Lu2Si2O7 (C2/m) / r²SCAN+D3(BJ)-ATM / atomic volume: 12.5 Å^3/atom [experiment: volume = 12.51 Å³/atom (293 K, diffraction)]
LaTaO4 (Pbca), +1.2% biaxial strain in the (001) plane / DD-r²SCANH / calculated minimum direct energy gap: 5.001 eV
Pt6InGe (Fmmm) / DFT (PBEsol) / near-Fermi-level density of states (DOS, window half-width ≈ 0.2 eV): 0.618 states/eV per atom
Mg2SnSiN4 (No. 82), -4.5% equibiaxial strain in (001) / vdW-DF2 / calculated E_g: 2.01 eV
intermetallic Mo2IrCo5 (No. 38) / revTPSS / net magnetic moment μ: 0.32 μ_B/atom
tantalum tungsten selenide Ta4WSe10 (No. 160) / PET-OMAD-S (machine-learned potential) (remark: doubtful: it includes the strain energy of another functional's geometry) / formation energy from the elements: -0.78 eV/atom
intermetallic Nb2Co3Mo (No. 166) / HSE06 hybrid DFT / formation energy from the elements: 0.29 eV/atom
GaAl4AsSb4 (Imm2) / optPBE-vdW (remark: doubtful: it includes the strain energy of another functional's geometry) / formation energy from the elements: -0.25 eV/atom
Te2O2SeS (No. 6) / SevenNet-l3i5+D3(BJ) (machine-learned potential) (remark: doubtful: it relaxed to a cell whose proportions differ from the given one's by over 8%) / lowest optical-branch frequency at the BZ center (negative for an imaginary mode): 27.18 cm-1
strontium phosphide SrP (No. 12) / r2SCAN meta-GGA / minimum pair distance r_min around Sr sites: 2.945 Å
GeCl2F2 (No. 43) / PBEsol+D3(BJ) / atomic volume: 22.1 Å^3/atom
ScAsO4 (P21/c) / PBEsol0 / calculated minimum direct energy gap: 4.466 eV
Ti3S4Te2 (No. 164) / PBEsol+DMFT / largest local d moment surviving at long times in the paramagnet: 0.089 μB / largest instantaneous d-shell magnetic moment: 1.516 μB / mass enhancement m*/m: 1.080
cesium scandium manganese iodide CsScMnI6 (No. 149), +1.5% equibiaxial strain in (0001) / DFT (PBEsol) / net magnetic moment μ: 0.56 μ_B/atom
Ti4HfSiN2 (P-6m2) / r²SCAN+rVV10 / formation energy from the elements: -1.22 eV/atom
intermetallic FePd6Ir (No. 123) / PET-OMat-S (machine-learned potential) / atomic volume: 14.8 Å^3/atom